PBEsol run on ordered Sr0.5Ca0.5Cd2Sb2 [P-3m1, trigonal] finished: a-axis length = 4.673 angstrom, lattice constant c = 15.23 angstrom, theoretical density = 6.137 g/cm^3, avg. NN distance rNN = 2.946 angstrom, shortest bond length from Ca to its first coordination sphere = 3.218 angstrom, longest Ca bond length in the first coordination shell = 3.218 angstrom
GFN1-xTB (tight binding) run on silicon carbide [P3m1, trigonal], at 3 GPa finished: average volume per atom = 11.1 A^3/atom; vs lab value: SiC (R3m) at ambient pressure: volume = 10.35 Å³/atom (diffraction)
SCAN run on titanium monosilicide [Cmmm, orthorhombic] finished: density of states within about 0.2 eV of the Fermi energy = 0.494 states/eV per atom
PET-MAD-S 1.6 (machine-learned potential) run on rhombohedral antimony, +0.5% uniaxial strain along [11-20] finished: ΔE vs. the undeformed cell = 0.128 meV per atom, uniaxial normal stress (compression negative) = 0.253 GPa
PBE run on MnOsPtGa [R3m], +3% uniaxial strain along [0001] finished: a-axis length = 4.288 angstrom, lattice constant c = 10.94 angstrom, theoretical density = 14.58 g/cm^3, avg. NN distance rNN = 2.635 angstrom, shortest bond length from Os to its first coordination sphere = 2.631 angstrom, longest Os bond length in the first coordination shell = 2.759 angstrom
LDA run on NiMnSb [I-4m2, tetragonal] (remark: not the ground state) finished: net spin moment = 0.00 Bohr magnetons per atom; vs lab value: NiMnSb (F-43m): saturation moment per atom = 1.34 μB (polycrystal, 5 K, SQUID magnetometry)
PBE run on K2NaMnF6 [I4/mmm], +1.2% biaxial strain in the (001) plane finished: calculated band gap = 0.51 eV
WC run on mercurous iodide [P6_3mc, hexagonal] (remark: doubtful: it includes the strain energy of another functional's geometry) finished: ΔE (vs. I4/mmm phase) = 266.4 meV per atom
PBE run on ordered In0.5Ga0.5P0.5Sb0.5 [P3m1, trigonal] finished: density of states within about 0.2 eV of the Fermi energy = 0.160 states/eV per atom, average Fermi velocity = 3.436 10⁵ m/s
PBE run on 2H-AgGaO2 [P63/mmc], -3.6% biaxial strain in the (0001) plane finished: out-of-plane strain ε⊥ for the (0001) orientation = 1.290 %
rev-vdW-DF2 run on Zr3Ta3Sn4 [Amm2, orthorhombic] finished: density of states within about 0.2 eV of the Fermi energy = 0.418 states/eV per atom
HSE06@PBE run on hexagonal boron nitride finished: calculated band gap = 4.81 eV; vs lab value: band gap = 6.4 eV (hexagonal, approximate)
PET-MAD-S 1.6 (machine-learned potential) run on Li2AgAl [Fm-3m, cubic] finished: formation energy from the elements = -0.11 eV atom⁻¹
HSE06@PBE run on In2AlN3 [P-3m1] finished: calculated band gap = 1.86 eV
PBE run on WTiO4 [Cmmm], -3% uniaxial strain along [100] finished: a-axis length = 6.484 angstrom, unit-cell edge length b = 6.902 angstrom, lattice constant c = 2.922 angstrom, theoretical density = 7.509 g/cm^3, avg. NN distance rNN = 1.971 angstrom, shortest bond length from Ti to its first coordination sphere = 1.958 angstrom
PBEsol run on CoPt3Cu3 [Imm2, orthorhombic], +0.75% biaxial strain in the (001) plane finished: net spin moment = 0.31 Bohr magnetons per atom